DFT results

According to PBE+U, CsRbVF5 (Cmcm) has a magnetic moment of 0.25 Bohr magnetons per atom.

At the DFT-PBE level, In$_{7}$Sb (P$\bar{6}$m2) shows a computed bandgap of 0.00 eV.

At the GLLB-SC level, ZnSn$_{2}$GeO$_{4}$ (Cm) (remark: doubtful) shows an electron effective mass of 0.61 mₑ.

At the SevenNet-0 (machine-learned potential) level, Sc$_{3}$NiBC$_{3}$ (Cm) shows a frequency of the lowest Γ-point optical mode (negative values denote imaginary frequencies) of 125.1 1/cm.

At the rev-vdW-DF2 level, Sc$_{2}$Ge$_{2}$S$_{5}$ (P$\bar{3}$m1) shows an average volume per atom of 20.7 Å³/atom.

At the DFT-PBEsol level, ScTaMn4 (P-6m2) (+0.8% biaxial strain in the (0001) plane) shows an average volume per atom of 13.0 Å³/atom.

At the DFT-r2SCAN level, K$_{3}$NaCrCl$_{6}$ (R$\bar{3}$m) shows an average volume per atom of 28.8 Å³/atom.

At the DFT-PBE level, NiFe$_{7}$N$_{2}$ (P4/mmm) shows a ΔE$_{f}$ of -0.04 eV per atom.

According to DFT-PBE, Ti$_{4}$CrC$_{5}$ (R$\bar{3}$m) (ε$_{biax}$ = -0.5% in the (0001) plane) has a computed bandgap of 0.00 eV.

At the Stillinger-Weber (force field) level, Cd$_{3}$Hg$_{3}$SeTe$_{5}$ (Cm) shows a frequency of the lowest Γ-point optical mode (negative values denote imaginary frequencies) of 37.08 1/cm.

According to PBE+D3(BJ), Al$_{4}$AsSb$_{3}$ (I$\bar{4}$2m) (ε$_{biax}$ = -2.4% in the (001) plane) has a harmonic average of the effective mass of holes over crystal directions of 0.195 mₑ.

In the lab, ZrSSe (alloy, P-3m1) shows a band gap of 1.32 eV (optical absorption). According to AM05, ZrSSe (P3m1) has a computed bandgap of 0.37 eV.

According to revTPSS, Hf8C5 (R-3m) (+1% biaxial strain in the (0001) plane) has a density of states within about 0.4 eV of the Fermi energy of 0.400 states/eV per atom.

As measured, MgI2 (P-3m1) has a volume of 34.18 Å³/atom (150 K, diffraction). According to r2SCAN+D4, CdI2-type MgI$_{2}$ (P$\bar{3}$m1) has an average volume per atom of 34.8 Å³/atom.

According to optB88-vdW, CoAgCu$_{6}$ (P4/mmm) (remark: doubtful) has a density of states within about 0.2 eV of the Fermi energy of 0.475 states/eV per atom and a spin polarization near E$_{F}$ of -47.88 %.

According to PET-OMat-S (machine-learned potential), CdHfSi$_{2}$O$_{7}$ (C2) (ε$_{biax}$ = -0.8% in the (100) plane) has an E$_{strained}$ − E$_{unstrained}$ of 1.033 meV/atom and an avg. in-plane stress (+ = tension) of -1.681 GPa.